Computed values

At the PBEsol level, the AlCo(11-20) surface (P-6m2) (5.4 Å film) shows a net moment of 0.33 μB per atom. At the PBEsol level, the AlIn₂P₂Sb(010) surface (Imm2) (10.6 Å film) shows a surface energy of 0.66 J/m². At the PW91 level, the NiCoMn₂(110) surface (P4/mmm) (4.0 Å film) shows a net moment of 2.18 μB per atom. At the PBE+D3(BJ) level, a sheet of MoSeTe (R3m) (2 layers) (remark: doubtful) shows an electron affinity of 3.41 eV. At the PBEsol level, the CoTh₂N₃(100) surface (Immm) (5.3 Å film) shows a calculated band gap of 0.00 eV. According to PBEsol, C substituting for N (site 1 of 2) in β-Si3N4 (P63/m) (1 in 16) has a lattice constant a of 7.690 Å, a lattice constant c of 2.906 Å, a mean distance from the doped site to its 3 nearest neighbours of 1.815 Å and a change in volume per atom of 1.432 %. According to rVV10, MgCdO2 (P4/mmm) has a volume of 12.1 Å³ per atom. According to CHGNet 0.3.0 (machine-learned potential), the (11-20) surface of Ge6SiC (P3m1) (5.8 Å film) has a surface energy of 0.29 J/m². According to PBEsol, trigonal Te (P3₁21) has a lattice constant a of 4.297 Å, a lattice constant c of 5.950 Å and a density of 6.682 g/cm³. In the lab, it shows a = 4.457, c = 5.927 Å (A8 (Se type), hexagonal, 298 K) and a density of 6.23 g/cm³ (A8, X-ray). According to PBEsol, IrPt (P4/mmm) (remark: doubtful: it includes the strain energy of another functional's geometry) has an energy of mixing from Pt and Ir in the Fm-3m structure of 119.9 meV/atom. At the PBE+D3(BJ) level, 1T-TiSe₂ shows a volume of 20.5 Å³ per atom. Experimentally, TiSe2 (P-3m1) has a volume of 21.80 Å³/atom (diffraction). At the PBEsol level, the AlGaCu₂O₄(11-20) surface (P-3m1) (5.9 Å film) shows an electron affinity of 3.96 eV.